Task: estimate the HSE result for tetragonal VPbO3 (spins alternating (001) planes).
Answer: calculated electronic band gap 2.61 eV

Task: estimate the PBE+U result for Zr2CoO5 (Cmcm, #63).
Answer: magnetization M 0.38 μ_B/atom

Task: estimate the GGA-PBEsol result for SbFeSe3 (R3, #146) (+0.8% uniaxial strain along [11-20]).
Answer: average volume per atom 22.1 Å3/atom

Task: estimate the GGA-PBE result for ZrHfSi2O8 (I-4m2, #119) (+2% uniaxial strain along [001]).
Answer: average volume per atom 11.2 Å3/atom

Task: estimate the GGA-PBE result for KCsBr2 (R-3m, #166) (at 2 GPa).
Answer: second-order elastic constant C33 26.32 GPa, second-order elastic constant C44 15.37 GPa, VRH Poisson's ratio 0.338, speed of sound (longitudinal, polycrystalline) 2.959 km s⁻¹, polycrystalline shear wave velocity 1.465 km s⁻¹ and elastic Debye temperature θD 144.0 K

Task: estimate the GW (G0W0@PBE) result for MoWTe4 (P-6m2, #187).
Answer: calculated Eg^dir 1.290 eV

Q: What does DFT-LDA give for WZ InAs?
A: The heat of formation is -0.20 eV atom⁻¹.
Experimentally, InAs (F-43m) has a formation enthalpy of -58.6 kJ/mol (298 K).

Q: What does GGA-PBEsol give for Mg2PCl (P-6m2, #187)?
A: The heat of formation is -0.95 eV atom⁻¹.

Q: What does PET-OMat-S (machine-learned potential) give for YNaCs2Cl6 (I4/mmm, #139)?
A: The average volume per atom is 32.4 Å3/atom.
Experimentally, YNaCs2Cl6 (Fm-3m) has a volume of 30.97 Å³/atom (diffraction).

Q: What does PW91 give for Ag2S (Cmcm, #63) (remark: doubtful: it relaxed to a cell whose proportions differ from the given one's by over 8%)?
A: The average volume per atom is 22.5 Å3/atom.
In experiments on Ag2S (P21/c), the volume is 18.90 Å³/atom (diffraction).

Q: What does PBE+D3(BJ) give for Sn4S3Se5 (Cm, #8) (+2% biaxial strain in the (100) plane)?
A: The ΔE vs. the undeformed cell is 6.987 meV/atom and the average in-plane stress (tensile positive) is 2.209 GPa.

Q: What does GGA-PBE give for In9Fe2Cs (Cmmm, #65)?
A: The heat of formation is 0.01 eV atom⁻¹.